Calculated properties

compound, symmetry, case, observed, theory, remark, result
Al8 N1 P7, "P-4m2, #115", -, -, r²SCAN, -, computed smallest direct gap 1.322 eV
Pb5 Se8 Sn3, "R-3m, #166", -, -, sX-LDA, doubtful: the gap is so narrow that the bands may be crossed or inverted, computed smallest direct gap 0.065 eV
MgCd2S2Se, P1, -, -, HSE06, -, computed smallest direct gap 1.280 eV
chalcopyrite GaP0.5As0.5, -, -, "GaP0.5As0.5 (alloy, F-43m): smallest direct gap = 2.04 eV (polycrystal, 1e+17 carriers per cm³, 300 K, electroreflectance)", SCAN, -, computed smallest direct gap 1.473 eV
Ba2 O6 Pb1 Zr1, "I4/m, #87", -, -, revPBE0, -, computed smallest direct gap 4.495 eV
GaAl2BP4, R3m, -, -, GGA-PBEsol, -, computed smallest direct gap 0.928 eV
K1 S1, "P-6m2, #187", -, -, r²SCAN, -, computed smallest direct gap 2.151 eV
Ag2 Ca1 Te2, "P-3m1, #164", -, -, LDA, -, computed smallest direct gap 0.714 eV
Cs2 P2 Pt1, "Cmcm, #63", -, -, revM06, -, computed smallest direct gap 3.305 eV
Cl6 Li2 Rb1 Y1, "R-3, #148", -, -, HSE06, -, computed smallest direct gap 6.847 eV
scheelite-type CaWO4, -, -, -, DD-r2SCANH, -, computed smallest direct gap 7.028 eV
Cd1 S4 Sn3, "P4/mmm, #123", at the lattice parameters of CdSn3Se4, -, HSE06, -, computed smallest direct gap 0.163 eV
Hg5 Mg1 Se2 Te4, "P3m1, #156", -, -, M05, -, computed smallest direct gap 1.036 eV
Al1 As3 B1 Ga1, "P3m1, #156", "(0001) biaxial strain, ε = -3%", -, r²SCAN, -, computed smallest direct gap 0.758 eV
Al1 Ga2 In2 N5, "R-3m, #166", at the lattice parameters of Sc2In2AlN5, -, HSE06, -, computed smallest direct gap 1.949 eV
gamma-GeSe, P63mc, -, "GeSe (orthorhombic layered, Pnma): smallest direct gap = 1.21 eV (300 K, photoreflectance)", TPSS, doubtful: the gap is so narrow that the bands may be crossed or inverted, computed smallest direct gap 0.234 eV
Li3PTeSe3, Cm, -, -, DD-PBE0, -, computed smallest direct gap 2.958 eV
S4 Se2 Sn2 Zr1, "Cm, #8", -, -, MN15-L, -, computed smallest direct gap 1.563 eV
Li1 Ni1 Sc1 Sn1, "F-43m, #216", -, -, rVV10, -, computed smallest direct gap 0.858 eV
Hf1 Ru1 Te1, "F-43m, #216", -, -, HSE12, -, computed smallest direct gap 1.004 eV
H6 In1 K1 Ru1, "P312, #149", -, -, HSE06, -, computed smallest direct gap 3.331 eV; shear modulus (Hill average) 17.02 GPa; Young's modulus (Hill average) 44.97 GPa; elastic constant C11 110.4 GPa; elastic constant C12 54.33 GPa; elastic constant C13 12.17 GPa
In2HfBr6, C2/m, -, -, GGA-PBEsol, -, computed smallest direct gap 2.589 eV
Ag2 Cd1 Ge1 S4, "I-4, #82", -, Ag2 Cd1 Ge1 S4 (Pna21): band gap = 2.32 eV (UV/vis/NIR diffuse reflectance), HSE06, -, computed smallest direct gap 1.944 eV
Ge2 Sb1 Sc1 Te5, "Cm, #8", -, -, HSE06, doubtful, computed smallest direct gap 0.796 eV
In2 O3, "C2/m, #12", +3% [100] uniaxial strain, "unstrained In2 O3 (cubic bixbyite, Ia-3): band gap = 2.7 eV (single crystal, photoemission)", r²SCAN, -, computed smallest direct gap 1.330 eV
Ge1 Pd1 Ti1, "F-43m, #216", -, -, vdW-DF-C09, -, computed smallest direct gap 1.474 eV
Au1 Li1 Mo1 Se4, "I-4, #82", -, -, GGA-PBEsol, doubtful: the gap is so narrow that the bands may be crossed or inverted, computed smallest direct gap 0.220 eV
Bi1 Ga1 Mg2 O6, "R3, #146", -, -, QSGW, -, computed smallest direct gap 4.001 eV
In2ZrF6, P-3m1, -2.4% biaxial strain in the (0001) plane, -, r2SCAN+rVV10, -, computed smallest direct gap 3.777 eV
Ag2 O6 Sn1 Te1, "R3, #146", -, -, RS-DDH+SOC, -, computed smallest direct gap 2.442 eV
B2 S6 Sn1 Ti1, "R-3, #148", "(0001) biaxial strain, ε = +0.5%", -, TM, -, computed smallest direct gap 0.369 eV
β-cristobalite SiO2, I-42d, +1.6% biaxial strain in the (001) plane, "unstrained SiO2 (P42/mnm): optical gap = 8.75 eV (single crystal, 290 K, optical absorption threshold)", r2SCANh, -, "computed smallest direct gap 7.331 eV; energy relative to the unstrained cell 0.365 meV/atom; mean in-plane stress, positive in tension 0.604 GPa"